DFT results

SrIn2As2 in No. 194, (11-20) facet, 4.3 Å film; DFT-PBE; calculated band gap 0.61 eV
CaPbF4 in P21/m, (010) surface, 3.8 Å film; HSE06@PBE; calculated band gap 6.48 eV
Ruddlesden-Popper Rb2CdCl4; WC; calculated band gap 3.17 eV
TiO2-B; DFT (LDA); calculated band gap 2.62 eV [expt.: band gap = 3.0 eV (TiO2 (B), n-type)]
Ag4Ga4S6TeSe in P1; DFT (LDA); calculated band gap 0.47 eV
Y2Sc2AlInN6 in No. 10; r2SCAN0; calculated band gap 2.86 eV
ZrPtGe in F-43m, (110) surface, 8.7 Å film; DFT-PBEsol (remark: doubtful: the gap is so narrow that the bands may be crossed or inverted); calculated band gap 0.02 eV
HfZr7C3N5 in No. 8; DFT-PBE; calculated band gap 0.00 eV
trirutile-type MgTa2O6; HSE06@PBE; calculated band gap 4.81 eV [expt.: optical gap = 4.28 eV (at an unstated temperature, from the absorption edge in transmission, on a single crystal)]
Cs2Te in No. 62, (010) facet, 8.6 Å film; PBE0@PBE; calculated band gap 2.82 eV [expt.: bulk Cs2Te (Pnma): band gap = 3.3 eV]
AlN, (10-10) facet, 13.5 Å film; HSE06@PBE; calculated band gap 4.02 eV [expt.: bulk AlN (wurtzite, P63mc): band gap = 6.2 eV (300 K, direct)]
Zn5S4Te in No. 119, (100) facet, 6.0 Å film; DFT-PBE; calculated band gap 1.34 eV